DFT results

According to r2SCAN+rVV10, NaBaP [P6̄2m] has a volume of 28.1 Å3/atom. Measurements on it find a volume of 28.37 Å³/atom (diffraction).
According to r2SCAN+rVV10, La₂NiI [P6₃/mmc] (spin polarization neglected) has a volume of 30.8 Å3/atom.
According to DFT (r2SCAN), Th₃CuAl₅ [P6̄2m] has a volume of 23.0 Å3/atom.
According to DFT (r2SCAN), KZr4Se5 [P63/mmc] has a volume of 21.9 Å3/atom.